Task: estimate the LDA result for Ti (P6/mmm) (remark: without LO-TO splitting).
Answer: top zone-centre optical mode 227 cm^-1

Task: estimate the rVV10 result for MnS2 (R-3m, #166) (+1.2% biaxial strain in the (0001) plane) (remark: without LO-TO splitting).
Answer: top zone-centre optical mode 330 cm^-1
Experiment gives unstrained MnS2 (pyrite, Pa-3) a highest zone-centre phonon of 480 cm⁻¹ (powder, Raman scattering in diamond anvil cell).

Q: What does rVV10 give for GaBiSe (P21/m) (on the lattice of AlBiSe) (remark: without LO-TO splitting)?
A: The top zone-centre optical mode is 235 cm^-1.

Q: What does r²SCAN give for Cu2As (Fm-3m, #225) (on the lattice of Rh2As) (remark: without LO-TO splitting)?
A: The top zone-centre optical mode is 194 cm^-1.